Computed values

According to DFT (PBEsol), Al4RhNi (space group I422) has a formation energy of -0.57 eV atom⁻¹. At the DFT (r2SCAN) level, thortveitite-type Y2Si2O7 shows a unit-cell parameter a of 6.882 Å, a unit-cell edge length b of 8.993 Å, a cell parameter along the c axis of 4.736 Å, a calculated density of 4.004 g/cc, a nearest-neighbor distance averaged over all atoms of 1.741 Å and a conventional-cell β of 101.8 °. In the lab, Y2Si2O7 (C2/m) shows a = 6.875, b = 8.97, c = 4.721 Å (powder diffraction, on the paper's own axes) and a density of 4.05 g/cm³ (keiviite, monoclinic, thortveitite group). At the rVV10 level, WOBr4 (space group P1) shows a cell volume per atom of 26.3 Å3/atom. According to hybrid DFT (HSE06), Fe5Si (space group C2/m) (remark: doubtful) has a cell volume per atom of 12.1 Å3/atom. At the hybrid DFT (HSE06) level, CoMn2Ge (space group F-43m) (-2% (001) biaxial strain) (remark: doubtful: the run may have ended in a false, metastable or unconverged electronic or spin state) shows a cell volume per atom of 13.4 Å3/atom. According to DFT (r2SCAN), SnCuLiMgS4 (space group I-4) (+2% (001) biaxial strain) has a calculated direct gap Eg,dir of 1.250 eV. According to DFT (PBEsol), Ga4Zn2InMgBa2 (space group C222) (-1% (001) biaxial strain) has a cell volume per atom of 22.7 Å3/atom. At the DFT (PBEsol) level, Ni3W (space group Pm-3n) shows a cell volume per atom of 11.7 Å3/atom.